We ran PET-MAD-S 1.6+D3(BJ) (machine-learned potential) on Ag$_2$ZrCl$_6$ (space group R-3, no. 148) and found that its bulk modulus is 21 GPa.
We ran hybrid DFT (HSE06) on SnO (space group Pca21) (+3% uniaxial strain along [100]) and found that its computed band gap is 2.2 eV. In the lab, unstrained SnO (P4/nmm) shows a band gap of 0.7 eV (indirect, approximate).
We ran PBEsol0 on GaInPAs (space group P222$_1$, no. 17) and found that its computed band gap is 1.8 eV.
We ran r2SCAN+D4 on Ca$_3$In$_2$O$_6$ (space group I4/mmm, no. 139) and found that its volume is 14 Å³ per atom.
When ZnTiBr$_6$ (space group R-3, no. 148) is calculated with DFT (r2SCAN), the density is 4.652 g/cm³, the mean distance to the nearest neighbour is 2.533 Å, the lattice constant a is 6.468 Å, the lattice constant c is 17.52 Å and the mean distance from the Br site to its 2 nearest neighbours is 2.573 Å.
When HgAsP (space group C2, no. 5) (-3.6% strain applied along the [010] axis) is calculated with DFT (r2SCAN), the computed band gap is 0.0 eV.
When ZrRh$_6$Al (space group P4/mmm, no. 123) is calculated with mBEEF (remark: doubtful: it includes the strain energy of another functional's geometry), the formation energy is -0.7 eV per atom.
When InAgCs2Cl6 double perovskite is calculated with hybrid DFT (HSE06), the computed band gap is 2.3 eV.
We ran rVV10 on C34H28N4 (space group C2/m) (at 1.5 GPa) and found that its volume is 9 Å³ per atom. As measured, C34H28N4 (C2/m) at ambient pressure has a volume of 10.25 Å³/atom (296 K, diffraction).
We ran PET-OMat-S (machine-learned potential) on Cd2Hf3O8 (space group C2/m) and found that its volume is 14 Å³ per atom.
When Ba$_2$CoUO$_6$ (space group Fm-3m, no. 225) is calculated with optB88-vdW+U (remark: doubtful), the density of states within about 0.2 eV of the Fermi level is 0.594 states/eV per atom and the spin polarisation near the Fermi level is -99.69 %.
When T′-La$_2$CuO$_4$ (space group I4/mmm, no. 139) (+5.4% shear, axes [001] and [110]) is calculated with PBEsol+DMFT, the largest lasting moment of a d shell in the paramagnet is 0.149 μB, the largest instantaneous moment of a d shell is 0.724 μB and the mass enhancement of the quasiparticles is 1.436.
We ran hybrid DFT (HSE06) on La2ZrO2 (space group I4/mmm) and found that its bulk modulus is 46 GPa.
When ZnSnSb2 (space group I-42d) (+3% uniaxial strain along [100]) is calculated with HISS, the volume is 31 Å³ per atom.
We ran HSE12s on Fe$_2$S$_3$N (space group Cc, no. 9) and found that its largest spin moment on one atom is 1.149 μB.
When Rh4NiCu (space group P3m1) is calculated with DFT (LDA), the density of states within about 0.2 eV of the Fermi level is 1.569 states/eV per atom, the spin polarisation near the Fermi level is -6.59 % and the largest spin moment on one atom is 0.655 μB.
When AgSbS$_2$ (space group Pnma, no. 62) (+1% (010) biaxial strain) is calculated with DFT-PBEsol, the computed smallest direct gap is 1.248 eV. As measured, unstrained AgSbS2 (miargyrite, monoclinic, Cc) has a band gap of 1.72 eV (powder, diffuse reflectance spectroscopy).
We ran DFT-PBEsol on PuPd$_2$Si$_2$ (space group I4/mmm, no. 139) (+0.8% (110) biaxial strain) and found that its computed band gap is 0.0 eV.
We ran PBEsol+SOC on CoPt$_5$Si$_3$ (space group I-4m2, no. 119) and found that its computed band gap is 0.0 eV.
When SrHOCl (space group P6$_3$mc, no. 186) (+0.75% (11-20) biaxial strain) is calculated with MACE-MPA-0 (machine-learned potential), the volume is 20 Å³ per atom.
We ran PET-MAD-S 1.6 (machine-learned potential) on NbMo$_3$Se$_6$Te$_2$ (space group Cm, no. 8) (remark: doubtful: it includes the strain energy of another functional's geometry) and found that its formation energy is -0.7 eV per atom.
We ran PET-OMat-S (machine-learned potential) on HfCu$_4$Zn (space group F-43m, no. 216) (-1.5% strain applied along the [110] axis) and found that its volume is 14 Å³ per atom.
We ran DFT-PBEsol on NaBrF$_2$ (space group R-3m, no. 166) (pressure: 10 GPa) and found that its volume is 15 Å³ per atom.
We ran rVV10 on C$_{18}$Cl$_{12}$ (space group C2/c, no. 15) and found that its volume is 18 Å³ per atom.